Calculated properties

compound	symmetry	system	functional	result	measured
monoclinic silicon monoarsenide	-	-	r2SCAN+D3(BJ)	lattice constant a 16.15 Å; lattice constant b 3.666 Å; lattice constant c 9.593 Å; density 3.776 g/cm³; mean distance to the nearest neighbour 2.352 Å; β of the conventional cell 106.9 °	b = 3.668, c = 9.529 Å (X-ray diffraction, on the paper's own axes), density 3.76 g/cm³
carborundum (SiC)	P3m1, no. 156	+3% [11-20] uniaxial strain	HSE06	lattice constant a 3.082 Å; lattice constant c 12.54 Å; density 3.172 g/cm³; mean distance to the nearest neighbour 1.884 Å; shortest distance from C to its first shell of neighbours 1.883 Å; longest distance from C to its first shell of neighbours 1.908 Å	unstrained SiC (4H, P63mc): density 3.2 g/cm³
Cs2KRbAu2P2	Pm	at 8 GPa	HSE06	lattice constant a 5.997 Å; lattice constant b 5.821 Å; lattice constant c 6.262 Å; density 6.704 g/cm³; mean distance to the nearest neighbour 2.817 Å; shortest distance from P to its first shell of neighbours 2.379 Å	-
HfZr3STe7	P3m1, no. 156	-	r2SCAN+rVV10	lattice constant a 3.940 Å; lattice constant c 26.67 Å; density 6.379 g/cm³; mean distance to the nearest neighbour 2.842 Å	-
AlB2N2P	I-4m2	at 20 GPa	r2SCAN	lattice constant a 2.901 Å; lattice constant c 12.33 Å; density 3.442 g/cm³; mean distance to the nearest neighbour 1.724 Å; shortest distance from P to its first shell of neighbours 1.864 Å; longest distance from P to its first shell of neighbours 1.864 Å	-
Ca3Sb2S4Te2	R-3m, no. 166	(0001)-plane biaxial strain: -1.5%	r2SCAN+D3(BJ)	lattice constant a 4.015 Å; lattice constant c 60.66 Å; density 4.395 g/cm³; mean distance to the nearest neighbour 2.864 Å; shortest distance from Ca to its first shell of neighbours 2.822 Å; longest distance from Ca to its first shell of neighbours 2.834 Å	-
NiAu2CuSn2	Immm	+0.75% uniaxial strain along [001]	r2SCAN	lattice constant a 3.936 Å; lattice constant b 4.194 Å; lattice constant c 12.82 Å; density 11.83 g/cm³; mean distance to the nearest neighbour 2.679 Å; shortest distance from Ni to its first shell of neighbours 2.724 Å	-
silver aluminum disulfide (AgAlS2)	R-3m, no. 166	-3.6% [1-100] uniaxial strain	HSE06	lattice constant a 3.458 Å; lattice constant c 21.87 Å; density 4.286 g/cm³; mean distance to the nearest neighbour 2.365 Å; shortest distance from S to its first shell of neighbours 2.364 Å; longest distance from S to its first shell of neighbours 2.413 Å	unstrained AgAlS2 (chalcopyrite, I-42d): density 3.94 g/cm³
BaSr2Zn3O6	C2	at 1.5 GPa	r2SCAN	lattice constant a 9.986 Å; lattice constant b 5.687 Å; lattice constant c 6.536 Å; density 5.412 g/cm³; mean distance to the nearest neighbour 2.059 Å; shortest distance from Zn to its first shell of neighbours 1.905 Å	-
Nb2GaC MAX phase	P63/mmc	-1.2% biaxial strain in the (11-20) plane	r2SCAN	lattice constant a 3.117 Å; lattice constant c 13.39 Å; density 7.804 g/cm³; mean distance to the nearest neighbour 2.324 Å; shortest distance from Nb to its first shell of neighbours 2.167 Å; longest distance from Nb to its first shell of neighbours 2.186 Å	unstrained Nb2GaC (P63/mmc): a = 3.13, c = 13.56 Å, density 7.73 g/cm³
Sr6AsN	C2/m	-	r2SCAN	lattice constant a 7.369 Å; lattice constant b 12.97 Å; lattice constant c 7.018 Å; density 3.188 g/cm³; mean distance to the nearest neighbour 2.715 Å; β of the conventional cell 107.3 °	-
ScZrRhCu	F-43m, no. 216	6 GPa	r2SCAN	lattice constant a 6.416 Å; density 7.611 g/cm³; mean distance to the nearest neighbour 2.778 Å; shortest distance from Zr to its first shell of neighbours 2.778 Å; longest distance from Zr to its first shell of neighbours 2.778 Å; change in volume -3.971 %	-
zirconium(IV) silicate (ZrSiO4)	I41/amd, no. 141	(110)-plane biaxial strain: +3%	r2SCAN	lattice constant a 6.610 Å; lattice constant c 6.168 Å; density 4.527 g/cm³; mean distance to the nearest neighbour 1.720 Å; shortest distance from O to its first shell of neighbours 1.637 Å; longest distance from O to its first shell of neighbours 1.637 Å	unstrained ZrSiO4 (zircon, I41/amd): a = 6.6, c = 5.98 Å (single crystal, high (undamaged) zircon), density 4.68 g/cm³ (theoretical density)
CaMnSi2O6	R-3	-	HSE06	lattice constant a 5.261 Å; lattice constant c 16.02 Å; density 3.207 g/cm³; mean distance to the nearest neighbour 1.714 Å; shortest distance from Ca to its first shell of neighbours 2.363 Å; longest distance from Ca to its first shell of neighbours 2.363 Å	CaMnSi2O6 (johannsenite, C2/c): density 3.6 g/cm³
ZnAl3	P-6m2, no. 187	-	r2SCAN	lattice constant a 2.803 Å; lattice constant c 9.219 Å; density 3.873 g/cm³; mean distance to the nearest neighbour 2.784 Å	-
Pb3CdSe4	C2/m, no. 12	(010)-plane biaxial strain: -1.5%	r2SCAN	lattice constant a 13.97 Å; lattice constant b 4.341 Å; lattice constant c 7.336 Å; density 7.966 g/cm³; mean distance to the nearest neighbour 2.906 Å; shortest distance from Pb to its first shell of neighbours 2.956 Å	-
MgNi4Sb	F-43m, no. 216	-	r2SCAN	lattice constant a 6.807 Å; density 8.018 g/cm³; mean distance to the nearest neighbour 2.543 Å	-
Sc3VRu4	P4/mmm, no. 123	-	r2SCAN	lattice constant a 3.120 Å; lattice constant c 12.74 Å; density 7.904 g/cm³; mean distance to the nearest neighbour 2.678 Å	-
VMoF6	R-3	-	HSE06	lattice constant a 5.314 Å; lattice constant c 13.79 Å; density 3.854 g/cm³; mean distance to the nearest neighbour 1.954 Å; shortest distance from F to its first shell of neighbours 1.941 Å; longest distance from F to its first shell of neighbours 2.046 Å	-
Ag2Al	C2/m, no. 12	-	r2SCAN	lattice constant a 10.39 Å; lattice constant b 2.945 Å; lattice constant c 6.783 Å; density 8.108 g/cm³; mean distance to the nearest neighbour 2.787 Å; β of the conventional cell 106.6 °	Ag2Al (Mg type (hP2), P63/mmc): density 8.12 g/cm³
MgCu2SiSe4	Pmn21, no. 31	-	r2SCAN	lattice constant a 7.955 Å; lattice constant b 6.782 Å; lattice constant c 6.514 Å; density 4.681 g/cm³; mean distance to the nearest neighbour 2.357 Å; shortest distance from Si to its first shell of neighbours 2.295 Å	a = 7.953, b = 6.797, c = 6.507 Å (293 K, diffraction, on the paper's own axes), density 4.676 g/cm³ (orthorhombic, single crystal, calculated from X-ray cell)
wurtzite mercury(II) selenide	-	-	PBEsol	lattice constant a 4.337 Å; lattice constant c 7.088 Å; density 8.042 g/cm³; mean distance to the nearest neighbour 2.654 Å	HgSe (sphalerite, F-43m): density 8.25 g/cm³
Cs2GeF2Cl4	I4/mmm, no. 139	-	r2SCAN	lattice constant a 7.055 Å; lattice constant c 10.29 Å; density 3.361 g/cm³; mean distance to the nearest neighbour 2.424 Å	-
Pb2AlTaO6	R-3	-	PBEsol	lattice constant a 5.535 Å; lattice constant c 13.56 Å; density 9.948 g/cm³; mean distance to the nearest neighbour 2.097 Å	-